{"formula": "W4CuAgGa2", "sg": "Pm", "case": "+1.5% biaxial strain in the (001) plane", "xc": "SevenNet-0 (machine-learned potential)", "remark": "doubtful: it relaxed to a cell whose proportions differ from the given one's by over 8%", "strain-induced change in total energy [meV/atom]": 4.994, "mean in-plane stress σ∥ (positive = tensile) [GPa]": 3.268}
{"formula": "Cu6InO8", "sg": "Fm-3m", "xc": "DFT (r2SCAN)", "electronic density of states near the Fermi level (within about 0.4 eV) [states/eV per atom]": 0.438}
{"formula": "ScCa2TaO6", "sg": "Fm-3m", "xc": "TPSS", "theoretical direct band gap [eV]": 3.271}
{"formula": "tin carbide", "sg": "P3m1", "xc": "WC", "electronic density of states near the Fermi level (within about 0.2 eV) [states/eV per atom]": 0.218}
{"formula": "C4H20Cl6Ir2O6", "sg": "P-1", "case": "(001) in-plane biaxial strain of +1.6%, no out-of-plane cell relaxation", "xc": "r2SCAN+D3(BJ)", "remark": "doubtful", "electron band mass [m0]": 4.09}
{"formula": "MgGa2SiN4", "sg": "I-42m", "xc": "RPA@r2SCAN", "enthalpy of formation [eV per atom]": -0.95}
{"formula": "MoFeIr2", "sg": "P4/mmm", "case": "uniaxial [001] strain of -2.4%", "xc": "hybrid DFT (HSE06)", "theoretical electronic band gap [eV]": 0.00}
{"formula": "Tl2Ni3Se4", "sg": "Fmmm", "case": "+2.4% shear strain between [010] and [100]", "xc": "BEEF-vdW", "strain-induced change in total energy [meV/atom]": 0.492, "shear stress τ [GPa]": 0.277}
{"formula": "Ti5Pt", "sg": "Cmmm", "case": "uniaxial [010] strain of +3%", "xc": "DFT (r2SCAN)", "average volume per atom [Å³/atom]": 16.6}
{"formula": "CoNi2Ga", "sg": "P4/mmm", "case": "-1% isotropic strain within the (001) plane", "xc": "SevenNet-l3i5 (machine-learned potential)", "remark": "without LO-TO splitting", "ω_max(Γ) [cm⁻¹]": 283}
{"formula": "O1-NiO2", "sg": "P-3m1", "case": "-3% uniaxial strain along [0001]", "xc": "optB86b-vdW", "remark": "doubtful: it relaxed to a cell whose proportions differ from the given one's by over 8%", "average volume per atom [Å³/atom]": 9.5}
{"formula": "sulphur dioxide", "sg": "Aea2", "case": "uniaxial [010] strain of +2%", "xc": "rev-vdW-DF2", "mh* (harmonic average over directions) [m0]": 2.012, "strain-induced change in total energy [meV/atom]": 0.092, "applied uniaxial stress (σ > 0 for tension) [GPa]": 0.299}
{"formula": "r-BN", "sg": "R3m", "case": "at 3 GPa", "xc": "r2SCAN+rVV10", "remark": "doubtful", "mh* (harmonic average over directions) [m0]": 0.906}
{"formula": "CsO2Cl", "sg": "Cmcm", "case": "-3% isotropic strain within the (100) plane", "xc": "HSE06+BSE", "EB of the lowest-lying direct exciton [eV]": 3.193}
{"formula": "ScTiTa2O8", "sg": "P2", "case": "using the LuScTa2O8 cell parameters", "xc": "DFT (PBEsol)", "electronic density of states near the Fermi level (within about 0.4 eV) [states/eV per atom]": 0.351, "DOS spin polarization near EF [%]": 77.59, "max. atomic spin moment ms [μB]": 0.741}
{"formula": "LuSbO4", "sg": "I41/amd", "xc": "DFT-LDA", "theoretical electronic band gap [eV]": 2.24}
{"formula": "EuIn2", "sg": "Imma", "case": "on the lattice of EuCd2", "xc": "MACE-MPA-0 (machine-learned potential)", "remark": "doubtful: it relaxed to a cell whose proportions differ from the given one's by over 8%", "bulk modulus B0 [GPa]": 40}
{"formula": "Pb2Cd2S3Te", "sg": "Amm2", "xc": "DFT (r2SCAN)", "average volume per atom [Å³/atom]": 30.7}
{"formula": "chalcopyrite AgInSe2", "sg": "I-42d", "case": "+2.4% uniaxial strain along [001]", "xc": "hybrid DFT (HSE06)", "theoretical electronic band gap [eV]": 0.99, "measured": "unstrained AgInSe2 (chalcopyrite, I-42d): band gap 1.22 eV (300 K, optical absorption)"}
{"formula": "WRu6Ti5", "sg": "Cmmm", "case": "using the WRu6Al5 cell parameters", "xc": "HSEsol", "electronic density of states near the Fermi level (within about 0.4 eV) [states/eV per atom]": 0.312}
{"formula": "In7P2As3Sb2", "sg": "R3m", "case": "uniaxial [0001] strain of +1.5%", "xc": "DFT (PBEsol)", "strain-induced change in total energy [meV/atom]": 1.692, "applied uniaxial stress (σ > 0 for tension) [GPa]": 1.259}
{"formula": "(benzene)tricarbonylchromium", "sg": "P2_1/m", "xc": "rVV10", "electron band mass [m0]": 2.75}
{"formula": "elpasolite cesium sodium scandium chloride", "case": "+2% isotropic strain within the (001) plane", "xc": "DD-r2SCANH", "theoretical direct band gap [eV]": 7.736}
{"formula": "Ir5Au", "sg": "P4/mmm", "xc": "optPBE-vdW", "lowest zone-center optical phonon frequency (negative if imaginary) [cm⁻¹]": 61.28}